DFT results

With PBE, we obtain for InAl5P6 (space group No. 8) (-3% uniaxial strain along [010]) a directionally averaged hole effective mass (harmonic mean) of 0.406 m_e.

With MACE-MPA-0 (machine-learned potential), we obtain for AlSc3O6 (space group R3) a polycrystalline shear modulus in the Voigt-Reuss-Hill approximation of 89.80 GPa, a VRH Young's modulus of 230.6 GPa, an elastic constant C11 of 320.7 GPa, an elastic constant C12 of 142.5 GPa, an elastic constant C13 of 104.3 GPa and an elastic constant C33 of 270.1 GPa.

With optB88-vdW, we obtain for LaSc (space group No. 123) (+2% biaxial strain in the (001) plane, other dimensions held) a density of states within about 0.2 eV of the Fermi energy of 1.257 states/eV per atom, a mean carrier speed at the Fermi energy of 3.613 10⁵ m/s, an E_strained − E_unstrained of 6.593 meV atom⁻¹ and a mean in-plane stress σ_∥ (positive = tensile) of 1.530 GPa.

With HSE06@PBE, we obtain for Ga2AlP3 (space group No. 119) (on the lattice of Ga2AlAs3) a theoretical band gap E_g of 2.0 eV.

With HSE06, we obtain for half-Heusler ScNiBi a theoretical band gap E_g of 0.3 eV.

Calculations on Bi3Te2Se (space group P3m1) (-0.8% biaxial strain in the (0001) plane) with PET-MAD-S 1.6+D3(BJ) (machine-learned potential) yield a mean atomic volume of 33 A^3/atom.

Calculations on Sn2GeC (space group No. 24) with PET-OMat-S (machine-learned potential) (remark: without LO-TO splitting) yield an ω_max(Γ) of 505 cm⁻¹.

With HSE06, we obtain for a two-dimensional crystal of MoS2 (on the lattice of MoSe2) an ionization energy of 6.1 eV.

With PET-MAD-S 1.6 (machine-learned potential), we obtain for La4LuSc3O12 (space group No. 2) a mean atomic volume of 14 A^3/atom.

With LDA, we obtain for CuNiO2 (space group No. 47) a magnetic moment per atom of 0.0 μ_B/atom.

With Stillinger-Weber (force field), we obtain for Zn2SSe (space group No. 115) an energy per atom referenced to the Pmn21 structure of -0.060 meV atom⁻¹.

With r2SCAN+D3(BJ), we obtain for HfSnS4 (space group P-3m1) a directionally averaged hole effective mass (harmonic mean) of 0.918 m_e.

With PBE, we obtain for Fe5Ir7B3 (space group No. 51) a magnetic moment per atom of 0.0 μ_B/atom.

Calculations on H2CdGeO4 (space group No. 6) (+1% biaxial strain in the (001) plane) with PBEsol (remark: doubtful) yield a shortest Cd nearest-neighbour distance of 2.215 Å.

With r2SCAN, we obtain for WGe2 (space group I4/mmm) (at 1.5 GPa) (remark: without LO-TO splitting) an ω_max(Γ) of 277 cm⁻¹.

Calculations on a sheet of WSSe (+1.5% biaxial strain in its plane) with GFN1-xTB (tight binding) yield a min. optical phonon freq. at Γ (imag. as negative) of 209.1 cm⁻¹.

Calculations on Al5GaP6 (space group No. 157) with HSE06@PBE yield a theoretical min. direct gap of 2.924 eV.

Calculations on CdHgZnTe3 (space group No. 44) (+3% biaxial strain in the (001) plane, other dimensions held) with r2SCAN yield a theoretical min. direct gap of 0.477 eV.

Calculations on Ta2CuAl (space group Pmmm) with PBEsol (remark: doubtful) yield a mean carrier speed at the Fermi energy of 3.734 10⁵ m/s.

With PET-OMat-S (machine-learned potential), we obtain for YScN2 (space group No. 123) a min. optical phonon freq. at Γ (imag. as negative) of -117.4 cm⁻¹.

In the lab, PbSnS2 (Pnma) shows an optical gap of 1.05 eV. With HSE06@PBE, we obtain for PbSnS2 (space group No. 26) a theoretical band gap E_g of 1.3 eV.

With PBE, we obtain for HfZrNb2O8 (space group C222) (remark: doubtful: it includes the strain energy of another functional's geometry) an enthalpy of formation of -2.9 eV per atom.

With PBE, we obtain for HfZr2Ti3N6 (space group P3m1) an enthalpy of formation of -1.7 eV per atom.

Experiment gives GaP (F-43m) a volume of 20.24 Å³/atom (diffraction). Calculations on wurtzite GaP (space group No. 186) with PBEsol+D3(BJ) yield a mean atomic volume of 20 A^3/atom.

Calculations on rocksalt MgS (+5.4% shear strain between [001] and [110]) with GW (G0W0 from PBE) yield a theoretical min. direct gap of 4.688 eV.

Calculations on InBi (space group No. 194) with PBE+D3(BJ) yield a density of states within about 0.2 eV of the Fermi energy of 0.600 states/eV per atom and an energy per atom referenced to the P4/nmm structure of 89.32 meV atom⁻¹.

Calculations on VO2(R) with PBEsol yield a magnetic moment per atom of 0.3 μ_B/atom.

With PET-OMat-S (machine-learned potential), we obtain for Ce2TeS (space group P4/mmm) (-1% biaxial strain in the (100) plane) an E_strained − E_unstrained of 1.635 meV atom⁻¹ and a mean in-plane stress σ_∥ (positive = tensile) of -0.947 GPa.

Experimentally, SiO2 (P42/mnm) has an optical gap of 8.75 eV (single crystal, 290 K, optical absorption threshold). With mBJ, we obtain for SiO2 (space group Fd-3m) a theoretical min. direct gap of 8.948 eV.

With B3LYP, we obtain for CsKPtF6 (space group No. 216) (+3% uniaxial strain along [111]) a theoretical band gap E_g of 5.1 eV.

With PBEsol, we obtain for Fe3NiB2 (space group No. 42) (+2% biaxial strain in the (001) plane) a density of states within about 0.2 eV of the Fermi energy of 0.786 states/eV per atom, a degree of spin polarisation around E_F of -20.83 % and a maximum spin magnetic moment on a single atom of 1.952 Bohr magnetons.

Calculations on MgZnO2 (space group R-3m) (-1.5% uniaxial strain along [11-20]) with LDA yield an E_strained − E_unstrained of 1.786 meV atom⁻¹ and a uniaxial stress σ (positive in tension) of -4.217 GPa.